Calculated properties

Q: What does MACE-MPA-0 (machine-learned potential) give for cubic PbHfO3 in Pm-3m?
A: The volume per atom is 14.4 Å^3/atom.
When PbHfO3 (Pbam) is measured, the volume is 14.12 Å³/atom (diffraction).

Q: What does DFT-PBEsol give for YZrTiNi9 in R3m (-2% biaxial strain in the (0001) plane)?
A: The volume per atom is 12.5 Å^3/atom.

Q: What does DFT-PBEsol give for Fe13Ge3 in Pm-3m (-1.5% uniaxial strain along [110])?
A: The volume per atom is 11.1 Å^3/atom.

Task: estimate the DFT-PBEsol result for MgCd2Hg2S5 (magnesium cadmium mercury sulfide) in R3m (P = 8 GPa).
Answer: volume per atom 22.2 Å^3/atom

Task: estimate the DFT-HSE06 result for YVO4 in I41/amd (+1% biaxial strain in the (100) plane).
Answer: volume per atom 13.4 Å^3/atom
Experimentally, unstrained YVO4 (I41/amd) has a volume of 13.28 Å³/atom (diffraction).

Task: estimate the DFT-HSE06 result for Mn2AlB2 MAB phase (+2.4% equibiaxial strain in (001)).
Answer: volume per atom 9.2 Å^3/atom
Experimentally, unstrained Mn2AlB2 (Cmmm) has a volume of 9.35 Å³/atom (diffraction).

Q: What does DFT-PBEsol give for Ta3B4 in Immm (-1.5% uniaxial strain along [001])?
A: The volume per atom is 10.1 Å^3/atom.
When unstrained Ta3B4 (Immm) is measured, the volume is 10.30 Å³/atom (diffraction).

Task: estimate the DFT-r2SCAN result for ordered Sr0.75Ca0.25O in Cmmm.
Answer: volume per atom 16.4 Å^3/atom

Task: estimate the rMS-RPBEl result for In5GaSb6 in C222 (+2% biaxial strain in the (010) plane).
Answer: volume per atom 35.4 Å^3/atom

Q: What does DFT-r2SCAN give for the Zr-Pt-Cu compound Zr4PtCu in I422?
A: The volume per atom is 19.7 Å^3/atom.

Task: estimate the DFT (LDA) result for Ba2Al2O5 (barium aluminum oxide) in P4/mmm.
Answer: volume per atom 13.0 Å^3/atom

Q: What does DFT-HSE06 give for the Pt-Ni compound Pt5Ni2 in I4/mmm (remark: doubtful: the cells may be in different spin or electronic states, so their differences needn't come from the stated change)?
A: The volume per atom is 14.2 Å^3/atom.

Task: estimate the rev-vdW-DF2 result for SbN2F5 in Immm (remark: doubtful: two programs disagree under rev-vdW-DF2).
Answer: volume per atom 16.9 Å^3/atom

Task: estimate the DFT-PBEsol result for Hf2SnO (hafnium tin oxide) in Fdd2 (P = 6 GPa).
Answer: volume per atom 17.1 Å^3/atom

Q: What does PET-OMAD-S (machine-learned potential) give for SrSn2Se3 (strontium tin selenide) in Immm (under uniaxial strain of -1.2% in the [010] direction)?
A: The volume per atom is 27.5 Å^3/atom.

Q: What does DFT-r2SCAN give for Cr2TaWN4 in P3m1?
A: The volume per atom is 11.2 Å^3/atom.

Q: What does rSCAN give for Ba2LaSbO6 in R-3?
A: The volume per atom is 16.1 Å^3/atom.

Task: estimate the DFT-PBEsol result for Ga5N3Se3 in Pmm2.
Answer: volume per atom 16.0 Å^3/atom

Q: What does PET-OMat-S (machine-learned potential) give for Mn6GaGe (manganese gallium germanide) in P4/mmm (+2% equibiaxial strain in (100))?
A: The volume per atom is 12.3 Å^3/atom.

Q: What does DFT-PBEsol give for the V-Mo compound V3Mo5 in P4/mmm?
A: The volume per atom is 14.4 Å^3/atom.

Q: What does DFT-r2SCAN give for the Ca-Pd-Ga compound CaPdGa in P21/c?
A: The volume per atom is 20.7 Å^3/atom.

Q: What does DFT-PBEsol give for the Cu-Zn-Al compound Cu3ZnAl2 in P4/mmm?
A: The volume per atom is 12.8 Å^3/atom.

Task: estimate the DFT-r2SCAN result for CsRbK2Pt2Te4 in C2 (+0.5% equibiaxial strain in (010)).
Answer: volume per atom 35.4 Å^3/atom

Q: What does DFT-PBEsol give for Sn3As4 in P-43m (at 2 GPa)?
A: The volume per atom is 26.0 Å^3/atom.

Task: estimate the rVV10 result for TaMnSe5 (tantalum manganese selenide) in P21/m (remark: not the ground state).
Answer: volume per atom 22.5 Å^3/atom

Q: What does PET-MAD-S 1.6 (machine-learned potential) give for Cs2NaRhF6 (cesium sodium rhodium fluoride) in Fm-3m?
A: The volume per atom is 16.6 Å^3/atom.

Task: estimate the DFT-HSE06 result for CaIrGeSn in Cmc21 (P = 2 GPa).
Answer: volume per atom 19.9 Å^3/atom

Task: estimate the MACE-MPA-0 (machine-learned potential) result for YRu2BP in Cmcm.
Answer: volume per atom 15.1 Å^3/atom

Q: What does DFT-PBEsol give for Mn3Si (manganese silicide) in Fm-3m (under uniaxial strain of -1% in the [111] direction) (remark: doubtful)?
A: The volume per atom is 10.7 Å^3/atom.
Experiment gives unstrained Mn3Si (Fm-3m) a volume of 11.67 Å³/atom (diffraction).

Task: estimate the PET-OMAD-S (machine-learned potential) result for Ca2AgAuAs2 (calcium silver gold arsenide) in P-6m2.
Answer: volume per atom 21.7 Å^3/atom

Q: What does r2SCAN+rVV10 give for the Ag-Au-Cu compound Ag4Au5Cu in P2/m?
A: The volume per atom is 16.5 Å^3/atom.

Task: estimate the DFT-HSE06 result for Ca4N2Se in Cmcm.
Answer: volume per atom 19.8 Å^3/atom